Compound & Symmetry & Case & Functional & Remark & Result & measured \\
\hline
ordered In$_{0.5}$Ga$_{0.5}$AlO$_3$ & R3, No. 146 & - & PBE & - & ΔH$_{f}$ -2.28 eV/atom & - \\
Na6CrO5 & Cmcm & - & r2SCAN & - & maximum atom-resolved spin moment 2.110 μB & - \\
trigonal aluminum indium nitride (Al$_{2}$InN$_{3}$) & P-3m1 & - & PBEsol & - & elastic constant C$_{33}$ 531.0 GPa; elastic constant C$_{44}$ 138.1 GPa; VRH Poisson's ratio 0.225; polycrystalline longitudinal sound velocity 8.495 km s⁻¹; polycrystalline shear wave velocity 5.060 km s⁻¹; Debye temperature derived from elastic moduli 782.0 K & - \\
orthorhombic tantalum niobium arsenide (TaNbAs$_{2}$) & Imm2 & +1.6% biaxial strain in the (100) plane & LAK & - & strain energy E$_{s}$ 7.056 meV per atom; average in-plane normal stress (+ tensile, − compressive) 3.903 GPa & - \\
K2Cu2Cl3Br3 & Cm & - & LDA & - & DOS within ~0.2 eV of E$_{F}$ 0.535 states/eV per atom & - \\
tetragonal AuCu$_{2}$AsS$_{4}$ & P-42m & - & TPSS & doubtful: it includes the strain energy of another functional's geometry & ΔH$_{f}$ 0.03 eV/atom & - \\
rock-salt KBr & Fm-3m & - & B3LYP & - & calculated band gap 5.88 eV & optical gap = 6.7 eV (lowest absorption peak) \\
CsCl-type CsAu & - & -1% uniaxial strain along [110] & B3LYP & - & calculated band gap 1.94 eV & unstrained CsAu (Pm-3m): optical gap = 2.5 eV (strong excitonic absorption threshold, weaker absorption at lower energies, optical absorption) \\
HfSSe & - & nanosheet & LDA & - & lowest zone-center optical phonon frequency (negative if imaginary) 108.0 cm⁻¹ & - \\
orthorhombic InGaPAs & Pmm2 & +1% biaxial strain in the (100) plane & PBE+D3(BJ) & - & strain energy E$_{s}$ 2.124 meV per atom; average in-plane normal stress (+ tensile, − compressive) 1.376 GPa & - \\
Cd2SeTe & R3m & +1.2% biaxial strain in the (0001) plane & GLLB-SC & - & calculated minimum direct energy gap 0.754 eV & - \\
rhombohedral Cu$_{3}$TeS$_{3}$Cl & R3m & - & r2SCAN & - & lowest zone-center optical phonon frequency (negative if imaginary) 64.53 cm⁻¹ & - \\
orthorhombic strontium zirconium oxide (SrZrO$_{3}$) & Cmcm & - & PBE & - & density 5.318 g/cm3; average nearest-neighbor distance 2.207 angstrom; a-axis length 8.227 angstrom; lattice constant b 8.310 angstrom; c 8.289 angstrom; mean distance d$_{avg}$ of the 6 nearest atoms from the Zr site 2.109 angstrom & SrZrO3 (Pnma): density = 5.48 g/cm³ \\
WMo4Re12Mn12 & I-43m & - & PBE & - & maximum atom-resolved spin moment 0.000 μB & - \\
Bi2Sr2CaCu2O8 & I4/mmm & - & LDA & doubtful & DOS within ~0.4 eV of E$_{F}$ 0.169 states/eV per atom & - \\
GeSn5C2 & R3m & - & PBEsol & - & ΔH$_{f}$ 0.51 eV/atom & - \\